formula; space group; system; method; remark; volume [Å³/atom]; lab value
In2GaAlS6; R3; -; DFT (PBE); -; 20.9; -
MgCdTe2; R3m; -; DFT (PBEsol); -; 33.8; -
AlYO3; P3m1; -; MS2; -; 12.0; AlYO3 (P63/mmc): volume = 12.34 Å³/atom (diffraction)
CdZnSn2O6; R3; -; PET-OMAD-S (machine-learned potential); -; 12.2; -
CsNdTe2; R-3m; -; SevenNet-l3i5 (machine-learned potential); not the ground state; 42.8; volume = 40.78 Å³/atom (diffraction)
CaGa2As2; R-3m; -; PET-MAD-S 1.6 (machine-learned potential); -; 23.0; -
TiN; -; -; GFN1-xTB (tight binding); -; 9.2; volume = 9.49 Å³/atom (diffraction)
Au7Ag3Sn2Bi3; P3m1; pressurized to 6 GPa; optB88-vdW; -; 22.2; -
AgCu5I6; Pm; uniaxial [010] strain of +0.75%; SevenNet-l3i5 (machine-learned potential); -; 29.2; -
HfTiNb2Si4; Pm; +1.5% biaxial strain in the (100) plane; PET-OMAD-S (machine-learned potential); -; 15.7; -
BaAg2ZrTe4; Cmm2; -; MACE-MPA-0 (machine-learned potential); -; 36.0; -
24R-SiC; -; uniaxial [1-100] strain of +2.4%; Tersoff (force field); -; 10.5; unstrained SiC (24-layer polytype, R3m): volume = 10.37 Å³/atom (diffraction)
Lu6AuCd; Pm-3; pressurized to 6 GPa; MACE-MPA-0 (machine-learned potential); -; 23.6; -
CuCaP; P-62m; -; DFT (PBEsol); -; 16.8; -
zinc blende SnGe; -; -; DFT (PBE); -; 30.5; -
TiTaAl2; P3m1; (0001) biaxial strain, ε = -2.4%; DFT (PBE); -; 16.6; -
H2MnFeO4; Pmc2_1; uniaxial [010] strain of -0.5%; PET-OMat-S (machine-learned potential); -; 8.9; -
Pd2In3; P-3m1; -; PET-MAD-S 1.6 (machine-learned potential); -; 19.9; -
InB7N8; Imm2; -; rev-vdW-DF2; -; 10.2; -
SnGeO4; Cmmm; (001) biaxial strain, ε = -1%; CHGNet 0.3.0 (machine-learned potential); -; 11.0; -
CaCoGeO4; Pnma; -; PBE+U; -; 13.3; -
PtPdNi2; C2/m; uniaxial [100] strain of +1%; SevenNet-l3i5 (machine-learned potential); -; 13.6; -
Ta2MoHg; Fm-3m; -; PET-MAD-S 1.6 (machine-learned potential); -; 17.8; -
TaVSe5; Pm; -; DFT (PBE); -; 33.0; -